[r2SCAN] Al3 Hf4 (P6/mmm), +1.5% biaxial strain in the (0001) plane: lattice constant a = 5.405 Å, lattice constant c = 5.361 Å, density = 9.732 g/cm³, mean distance to the nearest neighbour = 2.782 Å, shortest distance from Hf to its first shell of neighbours = 2.581 Å, longest distance from Hf to its first shell of neighbours = 3.377 Å; vs experimental value: unstrained Al3 Hf4 (P6/mmm): a = 5.334, c = 5.429 Å (powder), density 9.844 g/cm³ (X-ray)
[PBEsol] Al1 La2 Mn1 O6 (R-3): lowest optical phonon at the zone centre (negative if imaginary) = -131.6 cm⁻¹
[PBEsol+U+D3(BJ)] Lu1 N1 Sc2 Zn1 (P4/mmm): density of states within about 0.2 eV of the Fermi level = 0.852 states/eV per atom, shear modulus (Hill average) = 82.55 GPa, Young's modulus (Hill average) = 200.0 GPa, elastic constant C11 = 224.6 GPa, elastic constant C12 = 79.74 GPa, elastic constant C13 = 44.01 GPa
[PET-OMat-S (machine-learned potential)] Sn2 Te1 (C2/m): formation energy = -0.12 eV/atom
[r2SCAN] TiCo6Ge6 (P6/mmm), -2.25% uniaxial strain along [0001]: mean transverse strain = 0.731 %
[r2SCAN] B6 Co2 Hf1 Ti1 (C2/m): volume = 8.6 Å³/atom
[HSE06] O1 Se4 Y5 (I4/m): density of states within about 0.2 eV of the Fermi level = 0.458 states/eV per atom
[r2SCAN] Ag3 P1 Se4 (Pmn21), +1.6% biaxial strain in the (100) plane: longest distance from Ag to its first shell of neighbours = 3.182 Å, strain normal to the (100) plane = -1.451 %
[rVV10] B1 Sb1 Se1 (R-3m): formation energy = 0.54 eV/atom
[vdW-DF-cx] K1 La1 O6 Sn2 (P4/mmm), +2.4% uniaxial strain along [100], other dimensions held (remark: doubtful): hole mass (harmonic mean over directions) = 1.880 m_e
[LDA] S3 Sb4 Se2 (C2/c): volume = 27.3 Å³/atom
[PBEsol] La2SiO5 (C2/c), +1.5% biaxial strain in the (001) plane: volume = 16.4 Å³/atom
[r2SCAN] Cu1 O2 Sr1 (Cmcm): volume = 13.5 Å³/atom
[PBEsol] Hf1 Si4 Ta1 W2 (Pmmm): density of states within about 0.2 eV of the Fermi level = 0.524 states/eV per atom
[r2SCAN] As2 Fe1 Sc4 Zr2 (Amm2): computed band gap = 0.00 eV
[HSE06+BSE] CsCl-type SrTe (Pm-3m), at 3 GPa: median energy of the optical transitions = 4.418 eV
[HSE06] calcium bismuthide (R-3c) (remark: doubtful: it includes the strain energy of another functional's geometry): formation energy = -0.91 eV/atom; vs experimental value: Ca3Bi2 (phase not stated): formation enthalpy -528 kJ/mol, or -1.094 eV/atom
[TPSS] Fe3 Ni2 Pd3 (Pmmm): density of states within about 0.2 eV of the Fermi level = 0.667 states/eV per atom, spin polarisation near the Fermi level = -59.09 %, largest spin moment on one atom = 3.120 μB
[PET-OMat-S (machine-learned potential)] B1 Er3 Pb1 (Pm-3m) (remark: without LO-TO splitting): highest zone-center phonon frequency = 410 cm-1
[PBEsol] YAu2GaAl (P4/nmm), +0.8% biaxial strain in the (001) plane: volume = 19.4 Å³/atom
[PET-MAD-S 1.6 (machine-learned potential)] Mg1 O5 Pd1 Sr2 (Immm): lowest optical phonon at the zone centre (negative if imaginary) = -391.0 cm⁻¹
[WC] Ag1 Pd2 Zr1 (P63/mmc): density of states within about 0.2 eV of the Fermi level = 0.497 states/eV per atom
[LDA] Mn1 P2 W1 (P63/mmc): density of states within about 0.2 eV of the Fermi level = 0.515 states/eV per atom, shear modulus (Hill average) = 142.3 GPa, Young's modulus (Hill average) = 353.8 GPa, elastic constant C11 = 348.9 GPa, elastic constant C12 = 131.8 GPa, elastic constant C13 = 175.8 GPa
[PBEsol] KBrF6 (R-3m): formation energy = -1.58 eV/atom